Calculated properties

AgBS₂ (space group I4̄2d); PBEsol; Debye temperature from elastic constants: 298.4 K
CaPb₂SnTe₄ (space group P2/m); PET-OMat-S (machine-learned potential); K_0: 40 GPa
Sc₄Sb₂AsTe (space group Cmmm); SG4; cell volume per atom: 23.2 Å³ per atom
Ga4SnO8 (space group C2/m); r2SCAN (remark: doubtful); hole effective mass (harmonic mean over directions): 2.945 m_0
RuO2 (space group P42/mnm), -0.75% biaxial strain in the (001) plane; PET-OMat-S (machine-learned potential); E(ε) − E(0): 1.536 meV per atom; average in-plane stress (tensile positive): -3.143 GPa
ilmenite-type ZnSnO₃; r2SCAN; cell length a: 5.299 Å; c: 14.06 Å; mass density: 6.762 g/cc; mean NN distance: 2.030 Å; d_min(Sn–first shell): 2.039 Å; maximum first-shell bond length around tin: 2.117 Å [experiment: a = 5.284, c = 14.091 Å (powder, X-ray diffraction)]
MgAg2SnSe4 (space group I-4); PBEsol; frequency of the lowest Γ-point optical mode (negative values denote imaginary frequencies): 22.30 cm^-1; direction-averaged lattice contribution to the thermal conductivity at 300 K: 0.816 W m-1 K-1; c-axis lattice thermal conductivity at 300 K: 0.789 W m-1 K-1; average κ_L at 300 K (isotopically pure): 0.818 W m-1 K-1
Pb₂HfZrO₆ (space group P1), external pressure of 3 GPa; PET-OMat-S (machine-learned potential); cell volume per atom: 14.3 Å³ per atom
Mg₃VRh₄ (space group P4/mmm); HISS; computed bandgap: 0.00 eV
BaIn₂Ga₂ (space group I4/mmm), +3.6% equibiaxial strain in (110), other strain components zero; PBEsol (remark: without LO-TO splitting); highest optical phonon frequency at Γ: 182 cm^-1
SrCu₂SiS₄ (space group I4̄2m); AK13 (remark: doubtful); hole effective mass (harmonic mean over directions): 0.996 m_0
Cd₄HgSTe₄ (space group R3m); Stillinger-Weber (force field); C44: 18.99 GPa; Poisson's ratio (Voigt–Reuss–Hill average): 0.301; polycrystalline P-wave velocity: 3.451 km/s; polycrystalline transverse sound velocity: 1.841 km/s; Debye temperature from elastic constants: 193.0 K
CdAl2O4 (space group P-42m); B3LYP; frequency of the lowest Γ-point optical mode (negative values denote imaginary frequencies): 115.1 cm^-1
ZrTaAlC (space group P63mc); WC; formation enthalpy: -0.67 eV/atom
Zr₂Co₂Ag (space group Immm), +1.5% (001) biaxial strain; HSEsol; net spin moment: 0.24 μB/atom
Zr₄RhCu (space group Cmmm); MACE-MPA-0 (machine-learned potential); K_0: 138 GPa